Simulation summary

Q: What does r2SCAN+rVV10 give for Mg14AlSb (P-6m2)?
A: The electronic DOS in a window of about ±0.4 eV centered on the Fermi energy is 0.370 states/eV per atom.

Task: estimate the r2SCAN+D3(BJ)-ATM result for rhombohedral Hf₂ZrSiO₈ (R3m) (remark: doubtful: it includes the strain energy of another functional's geometry).
Answer: formation energy from the elements -3.21 eV per atom

Q: What does RPBE give for MgCdS2 (R3m) (-1% biaxial strain in the (0001) plane)?
A: The lowest q = 0 optical phonon frequency ν_opt (minus sign if imaginary) is 63.80 cm^-1.

Task: estimate the DFT (r2SCAN) result for monoclinic PtSTe (Cm).
Answer: electronic DOS in a window of about ±0.2 eV centered on the Fermi energy 0.491 states/eV per atom

Q: What does DFT-PBE give for rhombohedral BiRuO₃ (R3c) (+1.5% uniaxial strain along [0001])?
A: The cell length a is 5.777 Å, the unit-cell edge length c is 12.93 Å, the ρ is 9.545 g/cm3, the mean distance to the closest neighbouring atom is 2.132 Å, the minimum first-shell distance around O is 2.069 Å and the distance from oxygen to the furthest atom in its first coordination sphere is 2.078 Å.

Q: What does DFT-PBEsol give for cubic Cs₂HgBiF₆ (Fm3̄m) (at 2 GPa)?
A: The cell length a is 9.417 Å, the ρ is 6.279 g/cm3, the mean distance to the closest neighbouring atom is 2.474 Å, the minimum first-shell distance around Cs is 3.332 Å, the distance from cesium to the furthest atom in its first coordination sphere is 3.332 Å and the volume change is -4.664 %.

Task: estimate the PBE0 result for zinc-blende SiC.
Answer: calculated VBM–CBM gap 2.97 eV
As measured, it has a band gap of 2.3 eV (β, sphalerite, 298 K).

Task: estimate the revPBE result for trigonal Nb₃W₂Mo (P3m1) (+1.6% uniaxial strain along [11-20], other dimensions held).
Answer: calculated VBM–CBM gap 0.00 eV

Task: estimate the MACE-MPA-0+D3(BJ) (machine-learned potential) result for orthorhombic CdHgBe₃Se₅ (Imm2) (-2.4% uniaxial strain along [100]).
Answer: volume 20.8 Å³ per atom

Q: What does MACE-MPA-0 (machine-learned potential) give for orthorhombic Ni₂AlAs (Pmn2₁)?
A: The lowest q = 0 optical phonon frequency ν_opt (minus sign if imaginary) is 106.5 cm^-1.

Task: estimate the DFT-PBE result for rhombohedral La₂AlGaO₆ (R3̄).
Answer: volume 11.7 Å³ per atom

Q: What does DFT-PBE give for TaVN2 (Pmm2) (-2% uniaxial strain along [100]) (remark: without LO-TO splitting)?
A: The highest-frequency Γ mode without LO–TO splitting is 631 cm^-1.

Task: estimate the DFT (LDA) result for GaAl2P3 (I-4m2) (+2% biaxial strain in the (100) plane, other dimensions held) (remark: doubtful).
Answer: average electron effective mass 0.34 mₑ

Q: What does SevenNet-l3i5 (machine-learned potential) give for frohbergite (FeTe₂)?
A: The formation energy from the elements is -0.22 eV per atom.
Experiment gives it a formation enthalpy of -17.3 kcal/mol (ε, 298 K).

Task: estimate the DFT-PBEsol result for InAlO3 (C2/m) (remark: doubtful).
Answer: hole effective mass mh* harmonically averaged over directions 0.857 mₑ

Task: estimate the DFT-PBEsol result for monoclinic Ge₄S₅Se₂Te (Cm).
Answer: calculated VBM–CBM gap 0.00 eV

Q: What does PBE+D3(BJ) give for trigonal Zr₂Pt₃S₂Se₈ (P3̄m1) (+1.2% uniaxial strain along [11-20])?
A: The volume is 21.6 Å³ per atom.

Task: estimate the MACE-MPA-0 (machine-learned potential) result for trigonal Hg₆S₅Se (P3m1).
Answer: volume 27.8 Å³ per atom

Task: estimate the SevenNet-l3i5 (machine-learned potential) result for tetragonal VTaNbC₃ (I4mm).
Answer: lowest q = 0 optical phonon frequency ν_opt (minus sign if imaginary) 108.4 cm^-1

Task: estimate the PET-OMat-S (machine-learned potential) result for TlLi3Se2 (Cmme).
Answer: lowest q = 0 optical phonon frequency ν_opt (minus sign if imaginary) -87.80 cm^-1

Task: estimate the DFT (r2SCAN) result for L12 TiPt₃ (+2.4% biaxial strain in the (001) plane).
Answer: volume 15.4 Å³ per atom
In the lab, unstrained TiPt3 (Pm-3m) shows a volume of 14.80 Å³/atom (diffraction).

Q: What does DFT-PBEsol give for rhombohedral Cd₃GeS₄ (R3m)?
A: The formation energy from the elements is -0.50 eV per atom.

Q: What does r2SCAN+D3(BJ) give for an ultrathin sheet of AlI₃ (+3% biaxial strain in its plane)?
A: The ionisation energy is 6.69 eV.

Task: estimate the DFT-PBE result for orthorhombic AuCuSn₂ (Pnnm) (+2% uniaxial strain along [010]).
Answer: volume 21.8 Å³ per atom

Q: What does DFT-PBEsol give for trigonal Ag₂PdSn (P3m1)?
A: The electronic DOS in a window of about ±0.2 eV centered on the Fermi energy is 0.317 states/eV per atom.

Task: estimate the DFT-PBEsol result for rutile IrO₂ (-1.5% biaxial strain in the (001) plane).
Answer: cell length a 4.417 Å, unit-cell edge length c 3.196 Å, ρ 11.95 g/cm3, mean distance to the closest neighbouring atom 1.940 Å, minimum first-shell distance around Ir 1.940 Å and distance from iridium to the furthest atom in its first coordination sphere 1.988 Å
When unstrained IrO2 (tetragonal, P42/mnm) is measured, a = 4.498, c = 3.154 Å and the density is 11.66 g/cm³.

Task: estimate the DFT-PBEsol result for cubic Nb₆CoCu (Pm3̄) (+1.6% uniaxial strain along [001]).
Answer: volume 16.1 Å³ per atom

Q: What does SevenNet-0 (machine-learned potential) give for trigonal BaAg₂O₂ (P3̄m1) (remark: doubtful: it relaxed to a cell whose proportions differ from the given one's by over 8%)?
A: The modulus of rigidity (Hill average) is 8.43 GPa, the aggregate Young's modulus Y (VRH) is 24.31 GPa, the elastic stiffness constant C11 is 109.2 GPa, the elastic stiffness constant C12 is 68.22 GPa, the elastic stiffness constant C13 is 71.78 GPa and the elastic stiffness constant C33 is 65.23 GPa.

Task: estimate the PBE+D3(BJ) result for SnAl2 (P-3m1).
Answer: electronic DOS in a window of about ±0.2 eV centered on the Fermi energy 0.467 states/eV per atom and average electron speed at the Fermi level 13.69 10⁵ m/s

Task: estimate the DFT-PBE result for hexagonal WSiC₂ (P6₃mc).
Answer: cell length a 3.107 Å, unit-cell edge length c 11.28 Å, ρ 8.308 g/cm3, mean distance to the closest neighbouring atom 1.943 Å, minimum first-shell distance around Si 1.882 Å and distance from silicon to the furthest atom in its first coordination sphere 1.963 Å

Task: estimate the WC result for orthorhombic CdZnSSe (Pmm2) (remark: doubtful: it includes the strain energy of another functional's geometry).
Answer: formation energy from the elements -0.64 eV per atom

Task: estimate the CHGNet 0.3.0 (machine-learned potential) result for orthorhombic W₃MoO₁₂ (Pmm2).
Answer: lowest q = 0 optical phonon frequency ν_opt (minus sign if imaginary) -86.11 cm^-1